Calculated properties

Zr$_{2}$IrPt$_{3}$Si$_{4}$ (P$\bar{4}$m2), Pt$_{Ir}$ (q = 0), 40-atom cell / DFT-HSE06 / mean density of states in a window of roughly ±0.4 eV centred on E$_{F}$: 0.177 states/eV per atom
YCuSe2 (P3m1) / PET-OMat-S (machine-learned potential) / E$_{form}$: -1.23 eV per atom
Sb$_{2}$S$_{2}$Se (C2/m) / r2SCAN+rVV10 / calculated largest energy gap near the Fermi level: 1.080 eV / calculated HOMO-LUMO gap: 1.080 eV [experiment: Sb2S2Se (alloy, Pnma): band gap 1.42 eV (film, optical transmission)]
TiNb$_{3}$C$_{2}$As$_{2}$ (P3m1), (11$\bar{2}$0) surface plane, 8.2 Å film / DFT-PBEsol / calculated band gap: 0.00 eV
VMoO5 (P4/n) / DFT (LDA) / mean density of states in a window of roughly ±0.4 eV centred on E$_{F}$: 0.316 states/eV per atom / max. atomic spin moment m$_{s}$: 0.001 Bohr magnetons [experiment: ordered moment 0.41 μB (for V, 2 K, neutron powder diffraction)]
Hf2RhAl3 (R-3m) / PBEsol+DMFT / largest long-lived d-shell local moment in the paramagnetic state: 0.050 Bohr magnetons / largest instantaneous d-electron local moment: 1.183 Bohr magnetons
Ga$_{4}$SiGeTe$_{2}$ (I$\bar{4}$) / DFT-r2SCAN / crystallographic density D$_{x}$: 5.037 g/cm³ / mean NN distance: 2.492 angstrom / a: 5.934 angstrom / cell parameter along the c axis: 11.88 angstrom / avg. distance from Ge to its 4 NNs: 2.436 angstrom / avg. distance from Si to its 4 NNs: 2.402 angstrom
Cs$_{3}$RbAg$_{2}$P$_{2}$ (Pm) / PBE0 / calculated largest energy gap near the Fermi level: 2.334 eV / calculated HOMO-LUMO gap: 2.334 eV
TiNbCN (C2/m) / DFT-PBEsol / E$_{form}$: -1.20 eV per atom
In5PAs2Sb2 (Imm2), (100) surface, 8.8 Å film / DFT-HSE06 / VBM depth below vacuum: 5.21 eV
ScZn$_{3}$AlO$_{6}$ (R3m), V$_{O}$ (q = 0) (site 6 of 6), 33-atom cell / evGW@r2SCAN / calculated largest energy gap near the Fermi level: 3.126 eV / calculated HOMO-LUMO gap: 3.126 eV
Sr$_{3}$Au$_{2}$Sn$_{2}$ (C2/m), (001) surface plane, 22.7 Å film / optB88-vdW / work function Φ: 3.35 eV
RbNa$_{2}$H$_{3}$ (Immm), (100) surface plane, 7.6 Å film / SOGGA / VBM depth below vacuum: 3.83 eV
SrCa$_{3}$Rh (P$\bar{1}$), (001) surface plane, 21.1 Å film / DFT-PBEsol / E$_{surf}$: 0.52 J/m²
MnNi$_{2}$Al$_{4}$ (R$\bar{3}$m), V$_{Ni}$ (q = 0), 28-atom cell / DFT-HSE06 / mean density of states in a window of roughly ±0.4 eV centred on E$_{F}$: 0.255 states/eV per atom / spin polarisation in the vicinity of the Fermi level: 11.02 % / total spin magnetic moment of the cell: 14.66 Bohr magnetons / max. atomic spin moment m$_{s}$: 3.863 Bohr magnetons
RhAuGa$_{3}$ (C2/m), (110) surface plane, 8.7 Å film / optB88-vdW / work function Φ: 4.76 eV